AlTiOs2 (Fm-3m) by DFT (r2SCAN) -> mass density 13.42 g/cm3, energy above the lowest-energy combination of other phases -10 meV atom⁻¹, crystal binding energy relative to isolated atoms 6.79 eV/atom, electronic DOS g(E_F) 0.62 per eV per atom
SnNa2S3 (C2/m) by DFT (r2SCAN) -> calculated energy band gap 2.09 eV
Mn4Sr7O15 (I4/mmm) by r2SCAN+U -> mass density 5.49 g/cm3, energy above the lowest-energy combination of other phases 29 meV atom⁻¹
Ti4Nd3SrO12 (Pm), double counting: following, bands: r2scan, kelvin: 600, wavelength: 5000 by r2SCAN+DMFT at 600 K with no U on the anions (remark: 4f levels left out) -> paramagnetic gap from the DMFT optics calculation 0.0 eV, reflectivity at 5000 nm (DMFT) 88 %, absorption coefficient at a wavelength of 5000 nm from dynamical mean-field theory 22.6 per μm, DMFT optical conductivity integrated up to 0.5 eV, normalized to the band-structure value 67 %, flat-surface solar absorptivity calculated by DMFT 79 %, visible light transmittance of a 10 nm metal film (DMFT) 87 %
Mo6P5Te2 (R3m) by r2SCAN+D4 -> E_f -0.61 eV/atom
GaOsTaMg (F-43m) by DFT (r2SCAN) -> E_f -0.23 eV/atom
Cu3TiTa3O11 (R-3c) by r2SCAN+U -> mass density 7.72 g/cm3
TaTiN2 (P63/mmc) by r2SCAN, from the optical spectrum -> intraband plasma energy ħω_p 4.36 eV
IrO2 (P42/mnm) by DFT (r2SCAN) -> magnetization M 0.00 μB per atom
InAu3O6 (C2/m), temperature: 300 by DFT-PBEsol -> phonon contribution to the thermal conductivity along c at room temperature (Peierls–Boltzmann equation, GGA-PBEsol) 3.86 W/(m·K)
Ti7La4Pb4O24 (P-43m) by r2SCANh -> E_f -3.03 eV/atom
SrTa2O6 (strontium metatantalate) (P-31m) by r2SCANh -> optical permittivity ε_opt 3.62, lowest optical phonon frequency at Γ -6 cm⁻¹, highest phonon frequency at Γ with the non-analytical term correction 780 cm⁻¹
Ga2BeS4 (I-4) by G0W0 with spin-orbit coupling -> calculated energy band gap 4.41 eV
Al4Co2O9 (C2/m) by DFT (r2SCAN) -> lattice thermal conductivity along the a axis at room temperature from the Boltzmann transport equation with r2SCAN 35.47 W/(m·K), lattice thermal conductivity along the b axis at room temperature (BTE, r2SCAN) 57.53 W/(m·K), r2SCAN BTE lattice thermal conductivity along c at room temperature 41.26 W/(m·K), MFP below which phonons contribute 50% of κ_lat at room temperature (r²SCAN, BTE) 149.0 nm, r2SCAN-BTE orientationally averaged lattice thermal conductivity at room temperature in the isotopically pure limit 45.55 W/(m·K), 4ph scattering rate Γ_4ph normalised by the total rate for heat-carrying modes at room temperature (BTE with r2SCAN force constants) 2.0 %
2H-MoS2 (P63/mmc) by r2SCAN+rVV10 -> E_f -0.99 eV/atom [experimental value: formation enthalpy -275.4 kJ/mol (298 K)]
BeBi2B2O7 (P-421m) by MPB, on r2SCAN+rVV10 with the gap of HSE06 -> minimum wavelength for anomalous GVD in a waveguide 609 nm
Pd3CuO4 (Pmna), temperature: 300 by Boltzmann equation in the hybrid HSE06 (remark: without scattering by spins) -> average lattice thermal conductivity at room temperature (HSE06) 74.3 W/(m·K), HSE06 Boltzmann-transport lattice thermal conductivity κ_l along the poorest-conducting direction at room temperature 67.32 W/(m·K), max-to-min anisotropy ratio of the phonon thermal conductivity at room temperature from HSE06 BTE calculations 1.18
Ag2BaTe2 (Pnma), (012) facet by r2SCAN+rVV10 -> surface energy 0.58 J/m²
TiScSbO6 (P312) by hybrid DFT (HSE06) -> calculated energy band gap 4.37 eV
CuRbO (R-3c) by r2SCAN+U -> rigidity modulus 7 GPa, elastic modulus 19 GPa
CdIn2SnO6 (R3) by hybrid DFT (HSE06) -> E_f -1.52 eV/atom
TaNiB2 (C2/m) by DFT-PBEsol -> cell volume per atom 9.4 Å3/atom [experimental value: TaNiB2 (Pnma): volume 9.58 Å³/atom (diffraction)]
CuLiSb (P63mc) by DFT (r2SCAN) -> electrical resistivity due to phonon scattering at room temperature in the direction of highest conductivity, calculated with r²SCAN 18.07 μΩ·cm
La4BaSi3O13 (P-6) by hybrid DFT (HSE06) -> HSE06 lattice thermal conductivity along the most conductive direction at room temperature 1.84 W/(m·K)